DFT results

Calculations on CsTlO2 in P63/mmc with HSE06 yield a calculated smallest direct gap of 2.24 eV and a calculated band gap including spin-orbit coupling of 2.11 eV.
With HSE06, we obtain for TiYO3F in C2/m, No. 12 a calculated smallest direct gap of 5.34 eV.
With HSE06, we obtain for ScCuBaS3 in Cmcm, No. 63 a calculated smallest direct gap of 1.98 eV and a calculated band gap including spin-orbit coupling of 1.74 eV. In experiments on it, the band gap is 2.06 eV (powder, diffuse reflection spectroscopy) and the optical gap is 2.06 eV (at an unstated temperature, by diffuse reflectance, on a powder).
Calculations on Li2SnO6H6 in P2_1/c, No. 14 with HSE06 yield a calculated smallest direct gap of 5.95 eV, a calculated band gap including spin-orbit coupling of 5.95 eV, a mass per unit volume of 3.03 g/cm³ and a signed distance to the hull of all other phases (positive above) of -6 meV per atom.
With HSE06, we obtain for GdNa2KBr6 in R3, No. 146 a calculated smallest direct gap of 5.55 eV and a calculated band gap including spin-orbit coupling of 5.24 eV.
With HSE06, we obtain for HoO(NO3) in Aem2 (remark: 4f levels left out) a calculated smallest direct gap of 4.70 eV and a calculated band gap including spin-orbit coupling of 4.49 eV.
Calculations on β-ZnP2 in P21/c with HSE06 yield a calculated smallest direct gap of 1.44 eV, a mass per unit volume of 3.53 g/cm³ and a signed distance to the hull of all other phases (positive above) of -115 meV per atom. In experiments on it, the band gap is 1.6 eV (beta, monoclinic, exciton optical spectroscopy) and the density is 3.55 g/cm³ (β, monoclinic).
Calculations on CuNa3O2 in P4_2/mnm, No. 136 with r2SCAN yield a calculated smallest direct gap of 1.76 eV.
With r²SCANh, we obtain for half-Heusler SnPdZr a calculated smallest direct gap of 1.68 eV, a calculated band gap including spin-orbit coupling of 0.85 eV, a mass per unit volume of 8.24 g/cm³ and a signed distance to the hull of all other phases (positive above) of -175 meV per atom. In the lab, it shows a density of 8.32 g/cm³ (AgAsMg type, powder, X-ray density).
Calculations on MgGe2B2O8 in P-1, No. 2 with HSE06 yield a calculated smallest direct gap of 5.17 eV.
Calculations on Ba3MgNb2O9 in P-3m1 with HSE06 yield a calculated smallest direct gap of 4.50 eV.
Calculations on ordered Ge0.125Si0.875 in P-43m, No. 215 with HSE06 yield a calculated smallest direct gap of 0.95 eV and a calculated band gap including spin-orbit coupling of 0.92 eV.